DFT-LDA predicts that Mg2ZnO3 (space group P-3m1) has an orientationally averaged effective hole mass (harmonic average) of 1.069 m0. GGA-PBE predicts that Hf3ZrO8 (space group Pmm2) (+1.6% biaxial strain in the (001) plane) has an energy relative to the unstrained structure of 9.432 meV per atom and a mean in-plane normal stress in the tension-positive convention of 8.495 GPa. GGA-PBEsol gives VAsBr (space group Cmmm) (at 2 GPa) an a-axis length of 8.526 angstrom, a length of lattice vector b of 8.847 angstrom, a c of 3.204 angstrom, a volumetric mass density of 5.654 g cm⁻³, a mean distance to the closest neighbouring atom of 2.426 angstrom and a minimum first-shell distance around Br of 2.451 angstrom. GGA-PBE predicts that LiPb2O6I (space group Fm-3m) has a volume per atom of 13 Å³ per atom. GGA-PBEsol predicts that SiGe3 (space group P-6m2) (+1% uniaxial strain along [1-100]) has an a-axis length of 3.994 angstrom, a c of 13.00 angstrom, a volumetric mass density of 4.579 g cm⁻³, a mean distance to the closest neighbouring atom of 2.421 angstrom, a minimum first-shell distance around Ge of 2.426 angstrom and a distance from Ge to its farthest first-shell neighbor of 2.474 angstrom. revPBE predicts that δ-tungsten mononitride (space group P-6m2) (-1.5% biaxial strain in the (11-20) plane, other dimensions held) has an average DOS within approximately ±0.2 eV of the Fermi level of 0.502 states/eV per atom, a Fermi-surface average of vF of 7.117 10⁵ m/s, an energy relative to the unstrained structure of 13.56 meV per atom and a mean in-plane normal stress in the tension-positive convention of -14.50 GPa. r²SCAN predicts that Zn2SSe (space group P-4m2) has a volumetric mass density of 4.760 g cm⁻³, a mean distance to the closest neighbouring atom of 2.373 angstrom, an a-axis length of 3.905 angstrom, a c of 5.531 angstrom and a closest interatomic contact involving zinc of 2.353 angstrom. HSEsol predicts that indium orthoniobate (space group Cmmm) (on the lattice of BiNbO4) has a computed Eg (direct) of 2.987 eV. HSEsol predicts that MgCd3S4 (space group Amm2) (-4.5% uniaxial strain along [001]) has a computed bandgap energy of 2.3 eV. GGA-PBEsol predicts that MgCdF4 (space group Cmmm) (remark: doubtful) has a frequency of the lowest Γ-point optical mode (negative values denote imaginary frequencies) of 22.72 cm^-1. Measurements on Ge (Fd-3m) find a highest zone-centre phonon of 300.7 cm⁻¹ (diamond, single crystal, 298 K, Raman scattering). GGA-PBEsol gives diamond-cubic germanium (space group Fd-3m) (remark: without LO-TO splitting) an ω_max(Γ) of 289 cm^-1. SevenNet-0 (machine-learned potential) gives BaFe2NbO6 (space group R3) (remark: without LO-TO splitting) an ω_max(Γ) of 672 cm^-1. When unstrained MnSi (P213) is measured, the density is 5.826 g/cm³ (X-ray). GGA-PBEsol predicts that B20 manganese silicide (-1.2% uniaxial strain along [110]) has a volumetric mass density of 6.210 g cm⁻³, a mean distance to the closest neighbouring atom of 2.256 angstrom, a minimum first-shell distance around Si of 2.248 angstrom, a distance from Si to its farthest first-shell neighbor of 2.770 angstrom and a strain averaged over the two transverse directions of 0.263 %. MACE-MPA-0 (machine-learned potential) gives Pb2TiNbO6 (space group P4/mmm) (-3% uniaxial strain along [110]) an energy relative to the unstrained structure of 6.477 meV per atom and a σ_uniaxial (tensile > 0) of -5.251 GPa. LAK predicts that GeWO5 (space group Amm2) (remark: doubtful: it includes the strain energy of another functional's geometry) has a heat of formation of -1.9 eV per atom. MACE-MPA-0+D3(BJ) (machine-learned potential) predicts that TaNbN2 (space group Imm2) has a heat of formation of -1.1 eV per atom. Stillinger-Weber (force field) gives an isolated sheet of WMoTe4 a frequency of the lowest Γ-point optical mode (negative values denote imaginary frequencies) of 87.85 cm^-1. HSE06@PBE gives GaAlB2N4 (space group Amm2) (+2% uniaxial strain along [100], other dimensions held) a computed Eg (direct) of 4.517 eV. r2SCAN+rVV10 gives Ba2SrTi3O9 (space group P-3m1) (remark: doubtful) an orientationally averaged effective hole mass (harmonic average) of 1.154 m0. PET-MAD-S 1.6 (machine-learned potential) predicts that Sr3Ti2ZrO9 (space group P4/mmm) (at 8 GPa) has a volume per atom of 12 Å³ per atom. GGA-PBEsol gives La4Ni3O10 (space group I4/mmm) (+0.5% uniaxial strain along [001]) (remark: doubtful) a largest atomic spin magnetic moment of 0.205 μB. PET-OMAD-S (machine-learned potential) predicts that PtPd2NiSi4 (space group Pm) (+2% uniaxial strain along [010]) has a volume per atom of 14 Å³ per atom. As measured, K2NaScF6 (Fm-3m) has a volume of 15.20 Å³/atom (diffraction). PET-OMAD-S (machine-learned potential) gives K2NaScF6 (space group I4/mmm) a volume per atom of 15 Å³ per atom. DFT-LDA gives indium(III) nitride (space group Fm-3m) (on the lattice of PrN) (remark: doubtful) an average DOS within approximately ±0.2 eV of the Fermi level of 0.267 states/eV per atom.